| crystal | space group | system | theory | mean atomic volume [Å³ per atom] | experiment |
|---|---|---|---|---|---|
| B3 AlAs | - | +3% strain applied along the [001] axis | r²SCAN | 23.1 | unstrained AlAs (F-43m): volume = 22.67 Å³/atom (diffraction) |
| trigonal Ga2TeSe | P-3m1 | -2% (0001) biaxial strain | MACE-MPA-0+D3(BJ) (machine-learned potential) | 26.3 | - |
| tetragonal PtHg2 | P4/mmm | - | PBEsol | 21.9 | volume = 21.33 Å³/atom (diffraction) |
| W | Im-3m | - | PBEsol | 15.8 | volume = 15.85 Å³/atom (diffraction) |
| AuTlI4 | P21/c | +1.5% biaxial strain in the (001) plane | rev-vdW-DF2 | 39.8 | - |
| Si5Ge3 | P-43m | at 0.5 GPa | r²SCAN | 20.9 | - |
| triclinic NiV2O6 | - | -2% strain applied along the [001] axis | PET-OMat-S (machine-learned potential) | 11.3 | unstrained NiV2O6 (P-1): volume = 10.88 Å³/atom (diffraction) |
| Ge5Si7 | P3m1 | +2% uniaxial strain along [1-100] | Tersoff (force field) | 21.3 | - |
| tetragonal Tl2SbBi | P4/mmm | -2% strain applied along the [001] axis | PET-OMAD-S (machine-learned potential) | 28.9 | - |
| tetragonal LaMnGe2 | I41/amd | - | PBE | 21.0 | - |
| tiemannite (HgSe) | - | - | LDA | 27.9 | volume = 27.98 Å³/atom (diffraction) |
| Sr2SnTiO6 | Pmm2 | - | r²SCAN | 12.7 | - |
| monoclinic HgBe3S4 | Pm | under 4.5 GPa pressure | PET-MAD-S 1.6 (machine-learned potential) | 16.1 | - |
| monoclinic Pt4Ni4GeSi7 | Pm | - | PBEsol | 13.6 | - |
| trigonal CdZn5S3Te3 | P3m1 | - | Stillinger-Weber (force field) | 24.7 | - |
| B4 MgO | - | -3% (11-20) biaxial strain | SCAN | 11.3 | unstrained MgO (Fm-3m): volume = 9.31 Å³/atom (296 K, diffraction) |
| WP | P-6m2 | - | r²SCAN+SOC | 14.4 | WP (Pnma): volume = 14.39 Å³/atom (diffraction) |
| rhombohedral CuBiF4 | R-3m | - | PET-MAD-S 1.6 (machine-learned potential) | 14.0 | - |
| tetragonal Hf3Zr2O10 | I4/mmm | -1.5% (001) biaxial strain | r²SCAN | 10.5 | - |
| rhombohedral Ru2CoNiAl4 | R-3m | +1.2% strain applied along the [0001] axis | PBE | 12.8 | - |
| Cu2NiSe3 | P-6m2 | at 4.5 GPa | SevenNet-l3i5 (machine-learned potential) | 18.7 | - |
| cubic PtBi | Pm-3m | - | PBEsol | 20.9 | PtBi (P63/mmc): volume = 22.13 Å³/atom (diffraction) |
| trigonal Si3Ge2Sn | P3m1 | - | PET-OMAD-S (machine-learned potential) | 23.0 | - |
| orthorhombic Ni2CuSn | Amm2 | under 6 GPa pressure | CHGNet 0.3.0 (machine-learned potential) | 12.8 | Ni2CuSn (Fm-3m) at ambient pressure: volume = 13.05 Å³/atom (diffraction) |